At the HSE06 level, tetragonal ordered InP0.25As0.5Sb0.25 in I-4, No. 82 shows a computed max. energy gap near EF of 0.470 eV and a computed occupied-unoccupied gap of 0.470 eV.

According to PBEsol, orthorhombic MgSe in Pmmn, No. 59 has a computed max. energy gap near EF of 2.484 eV and a computed occupied-unoccupied gap of 2.484 eV. Experiment gives MgSe (zinc blende, F-43m) a band gap of 4.05 eV (300 K).

According to LDA, Li substituting for Si (site 1 of 2) in SiO2 in P212121 (1 in 8) has a computed max. energy gap near EF of 4.513 eV and a computed occupied-unoccupied gap of 0.085 eV. Experiment gives undoped SiO2 (amorphous) a band gap of 8.8 eV (photoconductivity threshold taken as the gap).

At the SCAN0 level, 1T-SnSe2 in P-3m1 shows a computed max. energy gap near EF of 2.096 eV and a computed occupied-unoccupied gap of 2.096 eV. Experimentally, it has a band gap of 1.0 eV (CdI2 type (C6), indirect).

According to RS-DDH, Tl on the In site (Tl(In)) in triclinic InPS3Se in P1, No. 1 (25% Tl) has a computed max. energy gap near EF of 2.699 eV and a computed occupied-unoccupied gap of 2.699 eV.

According to PBE0, Pt substituting for Ti in ramsdellite TiO2 in Pnma (1 in 8) has a computed max. energy gap near EF of 4.302 eV and a computed occupied-unoccupied gap of 4.302 eV. Measurements on TiO2 (TiO2(B)) find a band gap of 3.0 eV (n-type).

According to TASK, monoclinic Ag2CO3 in P2_1/m, No. 11 has a computed max. energy gap near EF of 1.347 eV and a computed occupied-unoccupied gap of 1.347 eV. In the lab, it shows a band gap of 2.5 eV (monoclinic).

At the r2SCAN0 level, Zn on the Al site (Zn(Al)) in orthorhombic AlGdO3 (1 in 8) shows a computed max. energy gap near EF of 5.839 eV, a computed occupied-unoccupied gap of 1.748 eV, a net spin magnetic moment per cell of 57 μ_B and a max. atomic spin moment ms of 6.961 μ_B. Experimentally, undoped AlGdO3 (Pnma) has an optical gap of 7.08 eV (host exciton energy).

At the HISS level, a neutral Te antisite on the Se site (Te(Se)) in a sheet of As2SeTe2 (60-atom cell) shows a computed max. energy gap near EF of 1.400 eV and a computed occupied-unoccupied gap of 1.400 eV.

At the r2SCAN0 level, monoclinic ordered In0.625Al0.375As in Cm, No. 8 shows a computed max. energy gap near EF of 2.046 eV and a computed occupied-unoccupied gap of 2.046 eV.

At the HISS level, a neutral H interstitial in NiTaO4 in I41md (36-atom cell) shows a computed max. energy gap near EF of 1.078 eV, a net spin magnetic moment per cell of 7 μ_B and a max. atomic spin moment ms of 1.635 μ_B.

According to GW (G₀W₀@r2SCAN), Fe on the Si site (Fe(Si)) in monoclinic O5SiW in C2/c, No. 15 (1 in 4) has a computed max. energy gap near EF of 1.919 eV and a computed occupied-unoccupied gap of 1.919 eV.

At the HSE06 level, Zn on the Fe site (Zn(Fe)) in tetragonal ordered Zr0.5Ti0.5FeIrAl in P-4m2, No. 115 (1 in 8) shows a computed max. energy gap near EF of 1.507 eV and a computed occupied-unoccupied gap of 1.507 eV.

At the LDA level, trigonal ordered CdS0.125Se0.875 in P3m1, No. 156 shows a computed max. energy gap near EF of 0.374 eV and a computed occupied-unoccupied gap of 0.374 eV.

At the HISS level, an isolated sheet of ordered MoS1.25Se0.5Te0.25 shows a computed max. energy gap near EF of 2.078 eV and a computed occupied-unoccupied gap of 2.078 eV.

At the PBEsol level, trigonal GaInN3Sc in P-3m1, No. 164 shows a computed max. energy gap near EF of 1.496 eV and a computed occupied-unoccupied gap of 1.496 eV.

At the HSE06 level, Zr on the La site (Zr(La)) in monoclinic LaNi2O4 in C2/c, No. 15 (1 in 4) shows a computed max. energy gap near EF of 0.478 eV, a computed occupied-unoccupied gap of 0.478 eV, a net spin magnetic moment per cell of 3 μ_B and a max. atomic spin moment ms of 0.520 μ_B.

At the PBE0-1/3 level, monoclinic Cl4W in C2/m, No. 12 (remark: doubtful) shows a computed max. energy gap near EF of 2.431 eV.

According to HSE06, orthorhombic Ga2MnO8W in Cmmm, No. 65 has a computed max. energy gap near EF of 1.960 eV, a computed occupied-unoccupied gap of 1.960 eV and a max. atomic spin moment ms of 2.726 μ_B.

At the PBEsol+D3(BJ) level, tetragonal ordered In0.25Ga0.25Al0.5P in I-4, No. 82 shows a computed max. energy gap near EF of 1.572 eV and a computed occupied-unoccupied gap of 1.572 eV.

According to PBE0, a neutral missing Te atom (v(Te)) in monoclinic AuCsSe2Te in C2/c, No. 15 (30-atom cell) has a computed max. energy gap near EF of 2.511 eV and a computed occupied-unoccupied gap of 2.511 eV.

At the HSE06 level, Cu on the Li site (Cu(Li)) in monoclinic InLiO8W2 in C2/c, No. 15 (1 in 4) shows a computed max. energy gap near EF of 1.990 eV and a computed occupied-unoccupied gap of 1.990 eV.

At the HSE06 level, Hf substituting for Sc in ScGa2AlN4 in Pm (1 in 4) (remark: doubtful: the moment doesn't fit the electron count, so bands are partly filled on this k-mesh) shows a computed max. energy gap near EF of 3.650 eV, a computed occupied-unoccupied gap of 0.000 eV, a net spin magnetic moment per cell of 0.750 μ_B and a max. atomic spin moment ms of 0.143 μ_B.

According to HSE06, Cu on the Pd site (Cu(Pd)) in tetragonal InPd2SbZr2 in I-42d, No. 122 (1 in 8) (remark: doubtful: the k-mesh, or the interpolation on it, may be too coarse) has a computed max. energy gap near EF of 0.444 eV.